With r²SCAN, we obtain for alpha-manganese selenide a magnetization M of 0.00 μB/atom.
Calculations on Ag₂Ga₂Se₃S [C2, no. 5] with AMSET without the carriers' screening of phonons (r²SCAN's bands fitted to HSE06's, with spin-orbit coupling) yield an AMSET electron drift mobility at T = 600 K of 148 cm2/V·s, an AMSET thermopower at n = 10¹⁹ cm⁻³ and T = 600 K of -162 uV/K, an AMSET electron mobility along the second-best axis at 600 K of 145 cm2/V·s, a Fröhlich scattering rate for electrons in the pristine material at 600 K of 69.2 per ps, a POP share of the total electron scattering rate at 600 K (pure crystal) of 93 % and an electron conductivity σn at 600 K (10¹⁹ electrons/cm³, AMSET) of 180 S/cm.
With r²SCAN+rVV10, we obtain for PrBiSe₂ [R3̄m, no. 166] a volume per atom of 33.9 Å3/atom.
With r²SCAN+U, we obtain for Ag₂NiMnO₄ [P2/c, no. 13] (remark: without LO-TO splitting) a highest phonon wavenumber at q = 0 (without LO–TO splitting) of 641 cm-1.
Calculations on spinel Lu₂CdSe₄ with r²SCAN's bands fitted to HSE06's (with spin-orbit coupling) yield a HSE06+SOC band gap of the bands used of 1.34 eV.
With r²SCAN, we obtain for Ag₂PbO₂ (silver plumbite) [C2/c, no. 15] a r2SCAN-BTE phonon thermal conductivity at room temperature, maximised over all directions of 3.15 W/(m K).
With rev-vdW-DF2, we obtain for GeSb3Se6 [R3] a volume per atom of 29.2 Å3/atom.
With HSE, we obtain for MgCd3Se4 [I-42m] (temperature: 300) a κL along c at room temperature (HSE06, phonon BTE) of 5.92 W/(m K).
Calculations on the (010) surface of InGa3O6 [Cm] with r²SCAN yield a surface energy per unit area of 1.35 J/m2.
Calculations on SrZnOTe [Cmcm, no. 63] with r²SCAN yield a shear modulus of 29 GPa and an elastic modulus (E) of 73 GPa.
With HSE, we obtain for chalcopyrite BeGeAs₂ (carriers: holes) a HSE06 hole effective mass along the lightest direction of 0.34 mₑ, a HSE06-calculated hole mass mh along the highest-mass direction of 0.37 mₑ, an assured hole DOS mass mdh calculated with the HSE06 hybrid functional of 0.41 mₑ, a p-type Fermi surface complexity factor calculated with the HSE06 hybrid functional of 1.3, an assured HSE06 complexity factor for holes of 1.3 and a min[E_VB1(k) − E_VB2(k)] for the top two valence bands near the VBM (HSE06) of 0.03 eV.
Calculations on TlFeMo₂O₈ [P3̄, no. 147] with r²SCAN+U yield a volume per atom of 16.9 Å3/atom.
With r²SCAN, we obtain for La₄OsSi [P2₁/m, no. 11] a calculated band-gap energy of 0.00 eV.
Calculations on CdP₄ (cadmium tetraphosphide) [P2₁/c, no. 14] with r²SCAN yield a crystal density of 3.79 g/cm3 and a cohesive energy of 3.06 eV/atom. In the lab, CdP4 (P21/c) shows a density of 3.9 g/cm³ (monoclinic).
Calculations on RbZnScTe₃ [Cmcm, no. 63] with r²SCAN+rVV10 yield a crystal density of 5.05 g/cm3, an energy relative to the most stable decomposition products of -13 meV atom⁻¹ and a cohesive energy of 3.55 eV/atom.
Calculations on Ra2Sn [Pnma] with r²SCAN yield a r2SCAN-BTE phonon thermal conductivity at room temperature, maximised over all directions of 0.65 W/(m K).
With r²SCAN, we obtain for Ti₆Ge₅ [Ibam, no. 72] an E_f of -0.71 eV/atom. Experiment gives Ti6Ge5 (Ibam) a formation enthalpy of -772 kJ/mol (give or take 0.052, by the third law with an estimated entropy, at 298 K, by Knudsen effusion mass spectrometry).
With r²SCAN, harmonic, we obtain for Nb₂CS MAX phase [P6₃/mmc, no. 194] a max. phonon freq. (r2SCAN) of 646 cm-1, a lowest cell-doubling phonon frequency (r2SCAN, negative if imaginary) of 57 cm-1, a high-to-low edge ratio of the lowest-lying vibrational band gap at the r2SCAN level (1 if no gap opens) of 1.05 and a r2SCAN harmonic volumetric specific heat at 298 K of 2.466 MJ/(m³·K).
Calculations on LaGaOSe₂ [Pca2₁, no. 29] with strained cells' stresses (r²SCAN) yield a longitudinal modulus M passed to AMSET of 100 GPa.
With GGA-PBEsol, we obtain for Sc₂CoCuSn₂ [Pmc2₁, no. 26] a volume per atom of 17.8 Å3/atom.
With r²SCAN, we obtain for Sr2AlO3F [P4/nmm] a crystal density of 4.88 g/cm3, an energy relative to the most stable decomposition products of 17 meV atom⁻¹ and a cohesive energy of 5.80 eV/atom.
Calculations on the (001) surface of Ni4Si [Cmmm] with r²SCAN yield a surface energy per unit area of 2.48 J/m2.
Calculations on La₈Ge₅Te [I4̄, no. 82] with GGA-PBEsol yield a crystal density of 6.70 g/cm3, an energy relative to the most stable decomposition products of 3 meV atom⁻¹ and a total DOS at the Fermi energy of 0.92 per eV per atom.
With r²SCAN, we obtain for half-Heusler GdPdBi a magnetization M of 0.00 μB/atom.
With r²SCAN+U, we obtain for β-ferrous sulfate an E_f of -1.64 eV/atom. In experiments on FeSO4 (phase not stated), the formation enthalpy is -928.4 kJ/mol (298 K).
Calculations on ordoñezite (zinc antimonate) with r²SCAN yield a magnetization M of 0.00 μB/atom.
With r²SCAN, we obtain for Hf₅Si₃N [P6₃/mcm, no. 193] a magnetization M of 0.00 μB/atom.
With a fit to the RPA's screening (on r²SCAN's bands), we obtain for ScSbTe3 [Pnma] an inverse screening length of 1.17 Å⁻¹.
With HSE, we obtain for K₂NaMoF₆ [Fm3̄m, no. 225] a birefringence Δn (λ = 193 nm, HSE06 bands) of 0.000 and a refractive index n at 193 nm from the HSE06 band structure of 1.55.
Calculations on Cu₂TiSe₃ [C2/m, no. 12] with r²SCAN+rVV10 yield a magnetization M of 0.00 μB/atom.
Calculations on Zr₂N₂Se [P6₃/mmc, no. 194] with r²SCAN yield an E_f of -1.89 eV/atom.
With HSE, we obtain for CaZnS₂ [Pmn2₁, no. 31] a calculated band-gap energy of 2.92 eV.